Computed values

VF2Cl2 (P2/c, no. 13) (at p = 6 GPa) was studied in r²SCAN+D3(BJ), where its maximum site-projected spin moment equals 0.905 μB.
Within sX-LDA, CuGeF6 (P-1, no. 2) (-1.5% isotropic strain within the (001) plane) is found to have a maximum site-projected spin moment of 0.914 μB.
Within PBEsol+SOC, OsAlCl6 (R-3m, no. 166) (remark: not the ground state) is found to have a maximum site-projected spin moment of 0.624 μB and a maximum on-site orbital magnetic moment (absolute value) of 0.664 μB.
CsRb3Co2O4 (Amm2, no. 38) was studied in BEEF-vdW, where its maximum site-projected spin moment equals 2.290 μB.
Within SCAN, Ca2ZrMnO6 (Fm-3m, no. 225) (cell parameters taken from Sr2ZrMnO6) is found to have a maximum site-projected spin moment of 2.675 μB.
Within PBEsol+SOC, NbMoSeTe3 (P3m1, no. 156) (remark: doubtful: a missing or small moment may come from starting with too little spin, or none) is found to have a maximum site-projected spin moment of 0.027 μB.
Within LAK, CrTiSi3C5 (P3m1) is found to have a maximum site-projected spin moment of 2.308 μB.
SrCe3Hg4 (Im-3m) was studied in LDA, where its maximum site-projected spin moment equals 0.879 μB.
HfVSi2O7 (C2) (at 3 GPa) was studied in SCAN, where its maximum site-projected spin moment equals 2.636 μB.
Within LDA, OsHBr6 (C2/m) (at 8 GPa) is found to have a maximum site-projected spin moment of 0.392 μB.
Within LDA+U, gamma-nickel orthosilicate (+3% isotropic strain within the (111) plane) is found to have a maximum site-projected spin moment of 1.758 μB. In experiments on unstrained Ni2SiO4 (Pnma), the ordered moment is 2.03 μB (for Ni, 2 K, neutron powder diffraction).
MnNbVO6 (P1) (on the lattice of CuNbVO6) was studied in vdW-DF-C09, where its maximum site-projected spin moment equals 4.083 μB.
BaRhAsO6 (P312, no. 149) was studied in r2SCAN, where its maximum site-projected spin moment equals 0.970 μB.
VGaF3 (Pm-3m, no. 221) was studied in PBEsol (remark: doubtful: the result may have an error that comes from the set-up or the analysis), where its maximum site-projected spin moment equals 2.238 μB.
Within mTASK, Cs2MoOBr5 (I4mm) (+3% biaxial strain in the (001) plane) is found to have a maximum site-projected spin moment of 1.052 μB.
Mn3HgS2Te2 (P3m1, no. 156) was studied in r2SCAN (remark: not the ground state), where its maximum site-projected spin moment equals 4.545 μB.
InGaAlVAs4 (Pm, no. 6) was studied in PBEsol, where its maximum site-projected spin moment equals 1.766 μB.
Within r2SCAN, Sr6AlFeO2 (Fm-3m, no. 225) is found to have a maximum site-projected spin moment of 2.767 μB.
Within HSE06, ilmenite-type MnNiO3 (-1% isotropic strain within the (0001) plane) is found to have a maximum site-projected spin moment of 2.674 μB, a ΔE vs. the undeformed cell of 2.493 meV/atom and a half-trace of the in-plane stress tensor (compression negative) of -4.298 GPa. Experiment gives unstrained MnNiO3 (R-3) an ordered moment of 2.2 μB (for Mn, neutron diffraction).
NiZrO3 (R-3, no. 148) (+0.5% isotropic strain within the (10-10) plane) was studied in LDA, where its maximum site-projected spin moment equals 1.513 μB.
Ru3NbN4 (Pm-3m, no. 221) was studied in GAM (remark: doubtful), where its maximum site-projected spin moment equals 0.771 μB.
NiTa2S2O4 (Cm, no. 8) was studied in HSE06, where its maximum site-projected spin moment equals 1.703 μB.
GdSeF (P4/nmm, no. 129) was studied in B3LYP, where its maximum site-projected spin moment equals 6.860 μB.
Ca2RuZnO6 (I4/m) (on the lattice of Sr2RuZnO6) was studied in HSE06, where its maximum site-projected spin moment equals 1.222 μB.